DFT results

| compound | space group | system | method | remark | volume [Å³ per atom] | experimental value |
|---|---|---|---|---|---|---|
| W4Se7Te | Pm, #6 | +1.6% biaxial strain in the (001) plane | GFN1-xTB (tight binding) | - | 19 | - |
| CdZnSeTe | P3m1 | - | MACE-MPA-0 (machine-learned potential) | - | 30 | - |
| Ti3Zr3Hf2N8 | P2/m, #10 | -3% biaxial strain in the (001) plane | SevenNet-l3i5 (machine-learned potential) | - | 11 | - |
| SnHfSi2O8 | I-4m2, #119 | - | SevenNet-l3i5 (machine-learned potential) | - | 11 | - |
| GeSb2Te4 | R-3m, #166 | +1.2% biaxial strain in the (0001) plane | DFT (PBEsol) | - | 29 | - |
| Ni8PtFe3 | Pmmm, #47 | +3% biaxial strain in the (001) plane | MACE-MPA-0 (machine-learned potential) | - | 12 | - |
| ZrHfSi4 | F222, #22 | - | PET-OMAD-S (machine-learned potential) | - | 16 | - |
| TlSe | P63/mmc, #194 | +1% biaxial strain in the (0001) plane | PET-OMAD-S (machine-learned potential) | - | 33 | unstrained TlSe (I4/mcm): volume 28.02 Å³/atom (diffraction) |
| HfSi5Ge5C | Cm, #8 | - | PET-OMAD-S (machine-learned potential) | - | 20 | - |
| Co6LaNaO8 | Pm-3, #200 | - | PBE+U | - | 12 | - |
| Au2LaSi2 | I4/mmm, #139 | - | DFT (PBEsol) | - | 19 | volume 19.15 Å³/atom (diffraction) |
| Re2LaSiC | Cmcm, #63 | - | DFT (PBE) | - | 17 | - |
| CoCu2Al | R3m | - | PET-OMat-S (machine-learned potential) | - | 12 | - |
| Pd2YSi2 | I4/mmm, #139 | - | PET-OMat-S (machine-learned potential) | - | 17 | - |
| CoMnK2F6 | P4/mmm, #123 | +2.4% uniaxial strain along [100] | PET-OMat-S (machine-learned potential) | not the ground state | 15 | - |
| NbRuPb2O6 | P4/mmm, #123 | +1% biaxial strain in the (001) plane | DFT (PBE) | - | 13 | - |
| InS | Fm-3m | - | PET-OMat-S (machine-learned potential) | - | 23 | InS (Pnnm): volume 23.29 Å³/atom (diffraction) |
| Ti3Hf | P-6m2, #187 | - | RPBE | - | 19 | - |
| Sb4SeTe5 | P1, #1 | -0.5% biaxial strain in the (010) plane | SevenNet-0+D3(BJ) (machine-learned potential) | - | 30 | - |
| Nb7TaC4N4 | C2, #5 | +1.6% biaxial strain in the (001) plane | DFT (r2SCAN) | - | 11 | - |
| GaIn3N4 | P-43m, #215 | +1.5% biaxial strain in the (001) plane | GFN1-xTB (tight binding) | - | 16 | - |
| AlGaHfMoO8 | Cm | -2.4% biaxial strain in the (010) plane | DFT (PBEsol) | - | 12 | - |
| GaIn3P4 | Pm, #6 | - | DFT (PBE) | - | 25 | - |
| Mo3WS4Te4 | Pm, #6 | - | rev-vdW-DF2 | - | 22 | - |